Computed values

With SCAN, we obtain for InBa<sub>8</sub>N<sub>4</sub> (space group R-3m) (remark: doubtful: it includes the strain energy of another functional's geometry) an E<sub>form</sub> of -0.57 eV per atom.

Calculations on Cu6Ga (space group R-3m) with HISS+SOC yield a density of states within about 0.2 eV of the Fermi energy of 0.236 states/eV per atom.

Calculations on Ti₂SiSbTe₂ (space group P4̄m2) (in the Ti₂SiAsTe₂ lattice) with HSE06+D3(BJ) yield a density of states within about 0.2 eV of the Fermi energy of 0.335 states/eV per atom, an isotropic shear modulus μ (Hill approximation) of 52.13 GPa, a VRH Young's modulus of 128.8 GPa, an elastic stiffness c11 of 250.2 GPa, an elastic stiffness c12 of 125.3 GPa and an elastic stiffness c13 of 66.40 GPa.

With rev-vdW-DF2, we obtain for magnesium indium sulfide (MgIn<sub>2</sub>S<sub>4</sub>) (space group P6<sub>3</sub>mc) (+0.5% [1-100] uniaxial strain) a volume of 23.8 Å³ per atom. In experiments on unstrained MgIn2S4 (Fd-3m), the volume is 21.80 Å³/atom (diffraction).

With MACE-MPA-0 (machine-learned potential), we obtain for ordered Y<sub>3</sub>Sc<sub>0.5</sub>Ga<sub>0.5</sub>N<sub>4</sub> (space group P2/m) (-1.5% isotropic strain within the (001) plane) a total energy per atom referenced to zero strain of 7.115 meV atom⁻¹ and an average in-plane normal stress (+ tensile, − compressive) of -5.657 GPa.

With DFT-HSE06, we obtain for ScGa<sub>2</sub>B<sub>2</sub>N<sub>5</sub> (space group R3m) (cell parameters taken from Ga<sub>2</sub>AlB<sub>2</sub>N<sub>5</sub>) an absorption edge at α = 10 μm⁻¹ of 4.245 eV, a 589 nm reflectivity of 16.24 %, a refractive index at 589 nm of 2.350, an optical constant k at λ = 589 nm of 0.000, a refractive index at 193 nm of 2.797 and an optical constant k at λ = 193 nm of 0.668.

Calculations on ZnAgLaSr (space group Pm) (Pm ordering, 75% unlike pairs) with DFT-PBEsol yield a density of states within about 0.4 eV of the Fermi energy of 0.898 states/eV per atom and a total energy with respect to the Amm2-ordered phase of -7.120 meV atom⁻¹.

Calculations on ordered In<sub>0.5</sub>Ga<sub>0.5</sub>P<sub>0.25</sub>Sb<sub>0.75</sub> (space group R3m) with DFT-PBEsol yield a volume of 29.3 Å³ per atom.

With HLE16, we obtain for NaTl<sub>3</sub>S<sub>2</sub> (space group P-4m2) a hole conductivity effective mass (directional harmonic mean) of 0.274 mₑ.

Calculations on GaNi<sub>4</sub>La<sub>2</sub>Si<sub>3</sub> (space group P-4m2) with DFT-PBEsol yield an E<sub>form</sub> of -0.78 eV per atom.

With DFT (LDA), we obtain for K2MgCoH6 (space group P-3m1) (at 2.5 GPa) a density of states within about 0.2 eV of the Fermi energy of 0.237 states/eV per atom.

Calculations on Bi<sub>2</sub>Zr<sub>3</sub>As (space group Cmcm) with HSEsol yield a calculated band-gap energy of 0.00 eV.